DFT results

r2SCAN+rVV10 gives MgGaF3 (magnesium gallium fluoride) [#160] an average volume per atom of 12.7 Å3/atom.

r2SCAN+rVV10 predicts that HgScAsI2 [#156] has an average volume per atom of 32.3 Å3/atom.

r2SCAN meta-GGA gives Tb3CuSnSe7 (terbium copper tin selenide) [#173] an average volume per atom of 24.5 Å3/atom.

r2SCAN meta-GGA gives Li2YZn2As2 (lithium yttrium zinc arsenide) [#166] an average volume per atom of 17.2 Å3/atom.

When LiSb3O8 (P21/c) is measured, the volume is 11.20 Å³/atom (diffraction). r2SCAN meta-GGA predicts that LiSb3O8 [#14] has an average volume per atom of 11.3 Å3/atom.

rev-vdW-DF2 gives TaSeBr2 [#63] an average volume per atom of 27.7 Å3/atom.

r2SCAN meta-GGA gives Lu3GaZr2F20 (lutetium gallium zirconium fluoride) [#1] an average volume per atom of 16.6 Å3/atom.

Experimentally, KClO3 (P21/m) has a volume of 17.05 Å³/atom (diffraction). HSE06 hybrid DFT gives KClO3 [#160] an average volume per atom of 17.5 Å3/atom.

r2SCAN meta-GGA predicts that ordered K0.5Na0.5AgCl2 [#47] has an average volume per atom of 23.4 Å3/atom.

r2SCAN+rVV10 gives RbYSe2 (rubidium yttrium selenide) [#166] an average volume per atom of 30.2 Å3/atom.

r2SCAN+rVV10 gives NaBi intermetallic [#221] (no spin) an average volume per atom of 27.3 Å3/atom.

HSE06 hybrid DFT predicts that TlCuHfSe3 (thallium copper hafnium selenide) [#63] has an average volume per atom of 24.2 Å3/atom.

r2SCAN meta-GGA gives Cs3BaF5 (cesium barium fluoride) [#187] an average volume per atom of 24.1 Å3/atom.

r2SCAN+rVV10 gives Mg2GaTe2I3 [#156] an average volume per atom of 32.8 Å3/atom.

r2SCAN meta-GGA gives NaRa3 intermetallic [#194] an average volume per atom of 66.5 Å3/atom.

As measured, LiAlO2 (P41212) has a volume of 10.43 Å³/atom (345 K, diffraction). r2SCAN meta-GGA gives beta-LiAlO2 an average volume per atom of 10.1 Å3/atom.

r2SCAN+rVV10 predicts that Cs3K2ThP3 (cesium potassium thorium phosphide) [#2] has an average volume per atom of 38.2 Å3/atom.

In the lab, Y2AlSi2 (Immm) shows a volume of 20.17 Å³/atom (diffraction). r2SCAN meta-GGA predicts that Y2AlSi2 (yttrium aluminum silicide) [#127] has an average volume per atom of 20.2 Å3/atom.

DFT (PBEsol) predicts that Sr2PdSiC6 [#187] has an average volume per atom of 14.6 Å3/atom.

r2SCAN meta-GGA gives RbSr3SbO6 [#167] an average volume per atom of 15.9 Å3/atom.

r2SCAN+rVV10 predicts that RuGaAl intermetallic [#123] has an average volume per atom of 13.7 Å3/atom.

r2SCAN+rVV10 predicts that AlSCl [#31] has an average volume per atom of 23.5 Å3/atom.

r2SCAN+rVV10 gives NaBaAs (sodium barium arsenide) [#216] an average volume per atom of 34.5 Å3/atom.

r2SCAN meta-GGA predicts that BiAlO3 (bismuth aluminum oxide) [#160] has an average volume per atom of 11.2 Å3/atom.

r2SCAN meta-GGA predicts that Ca3N (calcium nitride) [#148] has an average volume per atom of 27.6 Å3/atom.

r2SCAN+U predicts that Li5Mn2O2F5 [#139] has an average volume per atom of 9.2 Å3/atom.

r2SCAN meta-GGA predicts that SrLu2O(BO3)2 [#62] has an average volume per atom of 13.6 Å3/atom.

r2SCAN+rVV10 predicts that K2PbCl6 (potassium lead chloride) [#149] has an average volume per atom of 32.8 Å3/atom.

r2SCAN meta-GGA gives NiZnAl2 intermetallic [#225] an average volume per atom of 13.0 Å3/atom.

r2SCAN+rVV10 predicts that ordered InI0.75Cl0.25 [#6] has an average volume per atom of 34.3 Å3/atom.

r2SCAN meta-GGA predicts that NaY2PS2 [P-3m1] has an average volume per atom of 22.8 Å3/atom.

r2SCAN+rVV10 predicts that Ca2InTe2I3 [P3m1] has an average volume per atom of 38.5 Å3/atom.